Computed values

* Sc$_{4}$TiCd$_{5}$ intermetallic in No. 123: PBEsol+SOC magnetic moment 0.1 μ_B/atom
* CaF2 in Fm-3m, +1% uniaxial strain along [111], other dimensions held: MACE-MPA-0 (machine-learned potential) E(ε) − E(0) 0.440 meV atom⁻¹, σ (uniaxial, tension positive) 0.993 GPa
* Al$_{8}$P$_{3}$Sb$_{5}$ in No. 156: HSE12s calculated smallest direct gap 0.641 eV
* YSc2Pd3 in P4/mmm: r²SCAN volume per atom 19 A^3/atom
* PtV2S2Se4 in C2/m: rVV10 calculated band-gap energy 0.0 eV
* Co$_{2}$NiGa$_{3}$ intermetallic in No. 123: LAK mean density of states in a window of roughly ±0.2 eV centred on E$_{F}$ 0.384 states/eV per atom
* zirconium titanium platinum sulfide (Zr$_{2}$TiPtS$_{8}$) in No. 10, +1.2% uniaxial strain along [010]: r2SCAN+D3(BJ) E(ε) − E(0) 1.303 meV atom⁻¹, σ (uniaxial, tension positive) 1.743 GPa
* CdHg3Sn2Si2P8 in C2: PBEsol volume per atom 23 A^3/atom
* Pt$_{4}$GeTe$_{5}$ in No. 166, -2.4% biaxial strain in the (11-20) plane: r²SCAN unit cell dimension c 47.05 Å, density 11.53 g/cm3, average nearest-neighbor distance 2.715 Å, shortest Te–X distance (X in the first shell) 2.685 Å, longest Te bond length in the first coordination shell 2.904 Å, (11$\bar{2}$0) out-of-plane strain 2.431 %
* La2NiO4 in I4/mmm, -1% biaxial strain in the (001) plane: r²SCAN magnetic moment 0.3 μ_B/atom
* Ca$_{3}$Ag$_{3}$As$_{2}$Sb in No. 189: MACE-MPA-0 (machine-learned potential) C$_{44}$ 34.11 GPa, Voigt-Reuss-Hill Poisson ratio ν$_{VRH}$ 0.256, longitudinal sound velocity v$_{l}$ (polycrystalline) 4.205 km/s, v$_{t}$ (polycrystal) 2.407 km/s, θ$_{D}$ from elastic constants 280.4 K
* Ti$_{3}$Mo$_{2}$Al intermetallic in No. 123, at 12 GPa: EAM (force field) (remark: doubtful: it relaxed to a cell whose proportions differ from the given one's by over 8%) volume per atom 16 A^3/atom
* Nb$_{3}$TiB$_{2}$Sn$_{2}$ in No. 156, on the lattice of Nb3TiC2Sn2: PBEsol+SOC calculated band-gap energy 0.0 eV
* Fe2CoPt in P-6m2: LDA calculated band-gap energy 0.0 eV
* As$_{2}$Se$_{3}$S in No. 8: r2SCAN+D3(BJ) orientationally averaged effective hole mass (harmonic average) 0.283 mₑ
* SiH3F in P21/c, +2.25% shear strain between [001] and [010]: r2SCAN+D3(BJ) (remark: doubtful) electron band mass 0.92 mₑ
* MnFe$_{5}$Ni intermetallic in No. 160: PBEsol+DMFT maximum long-time d-shell magnetic moment in the paramagnetic phase 1.023 μB, maximum instantaneous local moment of a d shell 2.117 μB, quasi-particle mass in units of the bare band mass 2.071
* WS$_{2}$ (tungsten(IV) sulfide) in No. 187, -0.75% biaxial strain in the (0001) plane: HSE06+D3 volume per atom 18 A^3/atom [measured: unstrained WS2 (R3m): volume 17.74 Å³/atom (diffraction)]
* CaZnOTe in No. 186: MACE-MPA-0 (machine-learned potential) formation energy -1.7 eV/atom
* InAl$_{5}$As$_{4}$P$_{2}$ in No. 156, at 2 GPa: MACE-MPA-0+D3(BJ) (machine-learned potential) volume per atom 22 A^3/atom
* Y$_{4}$SnPTe$_{2}$ in No. 74, C2/m order with 46% unlike pairs: r2SCAN+SOC (remark: doubtful: it includes the strain energy of another functional's geometry) formation energy -1.5 eV/atom
* InGaSe2 in Fd-3m: HISS (remark: doubtful: it includes the strain energy of another functional's geometry) total energy with respect to the P4/mmm-ordered phase -36.35 meV atom⁻¹
* CoPt$_{2}$ intermetallic in No. 141, spins alternating (110) planes: PBEsol volume per atom 14 A^3/atom
* MnBAsO in No. 26, at 3 GPa: PBEsol+U magnetic moment 0.0 μ_B/atom